Simulation summary

With PBEsol+D3, we obtain for a nanosheet of Sb2S3 (+1% biaxial strain in its plane) an ionization energy of 5.97 eV.
Calculations on Cs3Sb (No. 225) (at 2 GPa) with B3LYP yield a computed smallest direct gap of 2.295 eV. In the lab, Cs3Sb (alloy, Fd-3m) at ambient pressure shows a band gap of 1.6 eV (300 K).
Calculations on ordered Al0.5Ga0.5P (No. 115) (P-4m2 order with 67% unlike pairs) with SevenNet-l3i5 (machine-learned potential) yield an energy relative to the P-4m2 order with 22% unlike pairs of -0.934 meV/atom.
With HSEsol, we obtain for a nanosheet of ordered MoS0.5Se1.5 (+1% uniaxial strain in its plane, at right angles to a shortest lattice vector) (remark: doubtful) an ionization energy of 5.79 eV.
With PBE+D3(BJ), we obtain for SbVS4 (No. 194) (spins alternating (0001) planes) a net magnetic moment of 0.00 μB/atom.
Calculations on Ru2Ni3Si10 (I4/mmm) with PET-OMat-S (machine-learned potential) yield a bulk modulus of 159 GPa.
With PBE+U, we obtain for Cs2LiFeF6 (No. 164) (on the lattice of Rb2LiFeF6) a largest spin moment on one atom of 4.256 μB.
Calculations on CuO (P42/mmc) (-1.5% biaxial strain in the (001) plane) with MACE-MPA-0 (machine-learned potential) yield a volume of 11.0 Å³/atom. In the lab, unstrained CuO (C2/c) shows a volume of 10.13 Å³/atom (diffraction).